Simulation summary

With r2SCAN meta-GGA, we obtain for Nb substituting for Ti (14-fold site) in Ti2GeSi3 (P2/c) (8.33% Nb) a unit-cell parameter a of 4.847 Å, a b-axis length of 8.344 Å, a cell length c of 4.931 Å, a mean distance between the dopant and its 14 nearest neighbours of 2.867 Å and a volumetric strain based on volume per atom of 0.299 %.
Calculations on a V_Mn[0] center in L12 MnNi3 (Pm-3m, no. 221) (simulation box of 32 atoms) with DFT (PBE) yield a density of electronic states g(E) within roughly 0.4 eV on either side of the Fermi level of 1.154 states/eV per atom, a degree of spin polarisation around EF of -6.29 %, a net spin magnetic moment per cell of 35.19 μB and a highest spin moment of any atom of 3.301 μB.
Calculations on TaNbMo2C2 (P3m1) with DFT-LDA yield a unit-cell parameter a of 3.061 Å and a cell length c of 18.93 Å.
Calculations on wurtzite ZnO(10-10) surface (P63mc, no. 186) (d_slab = 8.4 Å) with PW91 yield a surface energy per unit area of 1.06 J m-2.
With DFT (PBE), we obtain for a V_Ca[0] center in CaAgAs (calcium silver arsenide) (P31m, no. 157) (27-atom supercell, elemental reference states) a defect formation enthalpy ΔHf of 3.51 eV.
With DFT (PBEsol), we obtain for a N_i[0] center in IrPtGeSi (Pmc21, no. 26) (32-atom supercell, elemental reference states) a defect formation enthalpy ΔHf of 2.54 eV.
Experimentally, Na2TeO3 (P21/c) has a volume of 14.67 Å³/atom (diffraction). Calculations on Na2TeO3 (P-3, no. 147) with DFT (PBEsol) yield a cell volume per atom of 15.0 Å³/atom.
With DFT (PBEsol), we obtain for a sheet of Cu2WS4 an ionization potential (IP) of 5.69 eV.
Calculations on a (110) film of KHg2 (about 9 Å thick) with r2SCAN meta-GGA (remark: doubtful) yield a density of electronic states g(E) within roughly 0.2 eV on either side of the Fermi level of 0.377 states/eV per atom.
Calculations on In6P3SbAs2 (P31m, no. 157) with GFN1-xTB (tight binding) yield a shear sound speed (polycrystalline) of 1.843 km/s and a Debye temperature from elastic constants of 203.3 K.
With PW91, we obtain for PdSe2 (palladium selenide) (Pa-3, no. 205) (remark: doubtful: it includes the strain energy of another functional's geometry) a formation energy of -0.26 eV/atom.
Calculations on a sheet of GeSb2Se4 (R3m) (1 layer) with HSE03 (remark: doubtful: the step to a band edge, which was taken from another method's bands, may not hold here) yield an ionization potential (IP) of 5.74 eV.